First-principles data

* rhombohedral ZrHfCd2O6 [R3, rhombohedral]: MACE-MPA-0 (machine-learned potential) volume 13.7 Å³ per atom
* C40 niobium disilicide [P6_222, hexagonal]: r²SCAN volume 14.5 Å³ per atom [measured: volume = 14.60 Å³/atom (diffraction)]
* Y2ScAlO6 [R3]: r²SCAN volume 11.5 Å³ per atom
* rhombohedral Ni3Co6VTa2 [R3m, rhombohedral]: PBEsol volume 11.3 Å³ per atom
* hexagonal SiSbAsO7 [P6_3, hexagonal]: SevenNet-0 (machine-learned potential) volume 14.4 Å³ per atom
* BaPtSb [P-6m2]: PET-MAD-S 1.6 (machine-learned potential) volume 29.8 Å³ per atom
* rock-salt scandium monoantimonide: PBE volume 25.4 Å³ per atom [measured: volume = 25.14 Å³/atom (diffraction)]
* rhombohedral ZnSnSeTe [R3m, rhombohedral]: PBEsol volume 24.7 Å³ per atom
* orthorhombic cadmium orthosilicate [Pbam, orthorhombic]: PBE volume 11.3 Å³ per atom
* cubic Rh3Hf [Pm-3m, cubic]: PBEsol volume 14.8 Å³ per atom [measured: volume = 14.96 Å³/atom (diffraction)]
* TiSnSe4 [P2/m]: PBE+D3(BJ) volume 23.4 Å³ per atom
* triclinic Ga6InAlN8 [P1, triclinic]: MACE-MPA-0 (machine-learned potential) volume 12.0 Å³ per atom
* tetragonal SnZrO4 [I4_1/amd, tetragonal]: MACE-MPA-0+D3(BJ) (machine-learned potential) volume 13.6 Å³ per atom
* tetragonal ordered Mg0.5Zn0.5O [P4/mmm, tetragonal]: PET-OMat-S (machine-learned potential) volume 9.9 Å³ per atom
* rhombohedral MoV3O6 [R3, rhombohedral]: PBEsol volume 9.7 Å³ per atom
* cubic ordered AlSb0.75As0.25 [P-43m, cubic]: r2SCAN+D3(BJ) volume 27.4 Å³ per atom
* orthorhombic PtPdGeSi [Pmn2_1, orthorhombic]: PBEsol volume 15.3 Å³ per atom
* double perovskite calcium magnesium tungstate: PBEsol volume 11.5 Å³ per atom [measured: volume = 11.60 Å³/atom (293 K, diffraction)]
* rhombohedral Al2Ga2PAs3 [R3m, rhombohedral]: LDA volume 21.5 Å³ per atom
* orthorhombic NbVO4 [Pmn2_1, orthorhombic]: PBE (remark: doubtful) volume 11.3 Å³ per atom
* orthorhombic silicon dioxide [Pna2_1, orthorhombic]: PBEsol volume 15.1 Å³ per atom [measured: SiO2 (P3221): volume = 12.54 Å³/atom (diffraction)]
* GaAlP2 [R3m]: PET-OMat-S+D3(BJ) (machine-learned potential) volume 20.2 Å³ per atom
* orthorhombic ordered Sn0.5Ge0.5O2 [Cmmm, orthorhombic]: LDA volume 10.5 Å³ per atom
* trigonal Ga3PAsSb [P3m1, trigonal]: PBEsol volume 23.7 Å³ per atom
* gallium(III) arsenide: r²SCAN volume 22.7 Å³ per atom [measured: volume = 22.59 Å³/atom (diffraction)]
* W6Mo [R-3]: PBE volume 16.1 Å³ per atom
* tetragonal Cu3Ba2YO6 [P4/mmm, tetragonal]: MACE-MPA-0 (machine-learned potential) volume 15.4 Å³ per atom [measured: volume = 14.75 Å³/atom (diffraction)]
* KYF4 [R-3m]: PBEsol volume 15.7 Å³ per atom [measured: KYF4 (P32): volume = 16.39 Å³/atom (293 K, diffraction)]
* face-centered cubic lanthanum metal: RPBE volume 38.9 Å³ per atom [measured: volume = 37.03 Å³/atom (diffraction)]
* trigonal Co2Ru [P-3m1, trigonal]: PET-OMat-S (machine-learned potential) (remark: not the ground state) volume 12.1 Å³ per atom
* rhombohedral InLu2GaO6 [R3, rhombohedral]: PBE+D3 volume 12.7 Å³ per atom
* tetragonal NiPtGe [I-4m2, tetragonal]: MACE-MPA-0 (machine-learned potential) (remark: doubtful: it relaxed to a cell whose proportions differ from the given one's by over 8%) volume 15.3 Å³ per atom